DFT results

Compound, Space group, System, Theory, Remark, Result, observed
HfSiO4, Cmmm, "(010) slab, 13.0 Å slab", revTPSS, -, computed band gap 1.60 eV, bulk HfSiO4 (amorphous): band gap 6.0 eV
Ru2Co5Ge2Si2, P3m1, "Al_Co center (next to 3 Co, 4 Ge, 3 Ru and 1 Si), 20% Al-doped", LAK, -, density of states within about 0.4 eV of the Fermi level 0.497 states/eV per atom; spin polarisation near the Fermi level -32.01 %; net spin moment of the cell 5.191 μB; largest spin moment on one atom 1.975 μB, -
PtS2, P-3m1, -, PBE+D3(BJ), -, lowest optical phonon at the zone centre (negative if imaginary) 293.0 cm⁻¹, -
Sn2SiGeSe8, -, sheet, GGA-PBE, -, mean distance to the nearest neighbour 2.568 Å; height between the outermost atoms 3.140 Å; lattice constant a 7.443 Å; lattice constant b 12.93 Å; mean distance from Ge to its 6 nearest neighbours 2.623 Å; mean distance from Si to its 6 nearest neighbours 2.524 Å, -
Mn2ZnTe3, P-3m1, "Zn_Te^{×} center (next to 6 Mn), pure-element reservoirs, 24-atom supercell", GGA-PBE, doubtful: it includes the strain energy of another functional's geometry, formation energy 1.24 eV, -
NbW2MoS8, Pmm2, "neutral O interstitial, 24-atom cell", PBE+D3(BJ), doubtful, density of states within about 0.4 eV of the Fermi level 0.268 states/eV per atom, -
MnP-type PtSi, -, "(010) slab, 7.2 Å slab", r²SCAN, -, work function 4.93 eV, PtSi (Pnma): work function 5.4 eV (approximate mid-value of reported values)
zinc-blende SnC, F-43m, "(110) surface, 3.6 Å film, hydrogen-capped", r²SCAN, -, electron affinity 1.86 eV, -
HgZnS2, P3m1, "(11-20) slab, 8.0 Å slab", HSE06@PBE, -, electron affinity 4.25 eV, -
Y2ScIn3N6, C2, "C_N center (site 3 of 3), 16.7% C-doped", WC, "doubtful: the moment doesn't fit the electron count, so bands are partly filled on this k-mesh", net spin moment of the cell 0.886 μB; largest spin moment on one atom 0.456 μB, -
LiF, Fm-3m, -, PBE+D3, -, volume 8.1 Å³/atom, volume 8.17 Å³/atom (diffraction)
ScNb3Re2, Cm, "Zr_Sc center, 1/6 substitution", r²SCAN, -, density of states within about 0.4 eV of the Fermi level 0.513 states/eV per atom, -
Ga2AlInAs2BiSb, Pm, -, GGA-PBEsol, -, highest zone-centre vibration of the computed cell 313.3 cm⁻¹; energy of mixing from Ga2AlInAs2Sb2 and Ga2AlInAs2Bi2 in the Pm structure 4.490 meV/atom, -
Mg3CdZn4Se8, P3m1, -, GGA-PBE, -, density 4.374 g/cm³; mean distance to the nearest neighbour 2.518 Å; lattice constant a 8.318 Å; lattice constant c 6.834 Å; mean distance from Cd to its 4 nearest neighbours 2.651 Å; mean distance from Mg to its 4 nearest neighbours 2.569 Å, -
Ta2NbSi6, C222, "(001) surface, 6.6 Å film", MACE-MPA-0 (machine-learned potential), -, surface energy 1.95 J/m2, -
HfSnS4, Pc, "(010) surface, 6.3 Å film", GGA-PBEsol, -, electron affinity 5.37 eV, -